Computed values

In the lab, Mg0.5Zn0.5O (alloy, P63mc) shows a band gap of 4.5 eV (film). At the HSE03 level, ordered Mg0.5Zn0.5O(11-20) surface (P3m1) (9.8-Å-thick slab) (remark: doubtful: differences from other cells or methods may come from unequal k-meshes, smearings or other settings) shows a computed smallest direct gap of 3.502 eV.

When AlN (F-43m) is measured, the smallest direct gap is 5.93 eV (film, spectroscopic ellipsometry). At the PBE0@PBE level, the (110) surface of AlN (F-43m) (9.3 Å film) shows a computed smallest direct gap of 4.919 eV.

At the DFT-HSE06 level, an ultrathin sheet of Si3H shows a computed smallest direct gap of 2.606 eV.

Experiment gives bulk Cu2O (Pn-3m) a band gap of 2.1 eV (298 K). According to DFT-PBEsol, Cu2O(111) surface (Pn-3m) (7.3-Å-thick slab) has a computed smallest direct gap of 0.607 eV.

According to HSE06@PBE, MgZnSSe (P3m1) has a computed smallest direct gap of 2.868 eV.

According to r²SCAN+D3(BJ), Na3Cl2Br(110) surface (I4/mmm) (11.4-Å-thick slab) has a computed smallest direct gap of 5.597 eV.

According to DFT-HSE06, the (110) surface of Zn2SO (P4/mmm) (9.5 Å film) has a computed smallest direct gap of 2.753 eV.

As measured, bulk Ga2O3 (β, C2/m) has a smallest direct gap of 4.9 eV (ARPES). At the HSE06@PBE level, beta-Ga2O3(100) surface (11.9-Å-thick slab) shows a computed smallest direct gap of 3.944 eV.

At the HSE06@PBE level, a (100)-oriented slab of Ga2Al2P3Cl3 (slab thickness of about 10 Å, indexed in the ordered cell, P atoms nearest the surface replaced with Sb) shows a computed smallest direct gap of 2.031 eV.

Experimentally, bulk GaP (phase not stated) has a smallest direct gap of 2.77 eV (4 K). At the GLLB-SC level, GaP(11-20) surface (R-3m) (3.9-Å-thick slab) shows a computed smallest direct gap of 1.643 eV.

At the HSE06@PBE level, ordered Mg0.5Cd0.5Te(11-20) surface (P3m1) (9.1-Å-thick slab) shows a computed smallest direct gap of 2.896 eV.

In the lab, Ga0.5Al1.5O3 (alloy, R-3c) shows a band gap of 7.88 eV (film, XPS energy-loss onset). At the DFT-HSE06 level, ordered Ga0.5Al1.5O3(11-20) surface (R-3) (7.3-Å-thick slab) shows a computed smallest direct gap of 4.978 eV.

Measurements on BN (hexagonal (layered), P63/mmc) find a smallest direct gap of 6.42 eV (film, 300 K, photocurrent excitation spectroscopy). According to DFT-PBEsol, w-BN(11-20) surface (8.9-Å-thick slab) has a computed smallest direct gap of 4.207 eV.

According to HSE06@PBE, LiNbS3(11-20) surface (R3c) (9.5-Å-thick slab) has a computed smallest direct gap of 2.345 eV.

According to HSE06@PBE, ordered Sb2Se1.5Te1.5 (Pm) has a computed smallest direct gap of 0.822 eV.

As measured, InAs0.6Sb0.4 (random alloy without CuPt ordering, F-43m) has a band gap of 0.12 eV (film, 13 K, photoluminescence). At the DFT (LDA) level, ordered InAs0.6Sb0.4(100) surface (Imm2) (9.0-Å-thick slab) shows a computed smallest direct gap of 0.727 eV.